HfTiSi2 (space group P21/m), Al substituting for Si (next to 4 Hf, 2 Si and 3 Ti), 12.5% Al / GGA-PBE / lattice constant a 5.185 Å / b 3.719 Å / c 6.789 Å / mean dopant–neighbour distance over the 9 closest atoms 2.691 Å / per-atom volume change ΔV/V_0 1.588 %
CsCl-type cesium iodide, (110) surface, 16.5-Å-thick slab / HSE06@PBE / calculated band gap 4.2 eV [measured: bulk CsI (Pm-3m): band gap = 6.2 eV]
SrTiNi2Sb2 (space group R3m) / GGA-PBE / volume 22 Å^3/atom
Si₃GeC₂ (space group Cc), (010) surface, 15.2-Å-thick slab / GGA-PBE / work function 4.8 eV
2H-aluminum nitride / PET-OMAD-S (machine-learned potential) / volume 10 Å^3/atom [measured: volume = 10.43 Å³/atom (diffraction)]
tin disulfide (SnS₂) (space group I-42d), (110) surface, 12.2-Å-thick slab / GGA-PBEsol / ionization potential (IP) 6.5 eV [measured: SnS2 (P-3m1): ionisation energy = 6.44 eV (single crystal, 300 K, slight surface contamination, possible band bending, XPS)]
IrCoSi4 (space group P4/mmm) / r²SCAN / DOS within ~0.2 eV of E_F 0.283 states/eV per atom
antiperovskite potassium auride oxide / PW91 / formation energy -0.8 eV/atom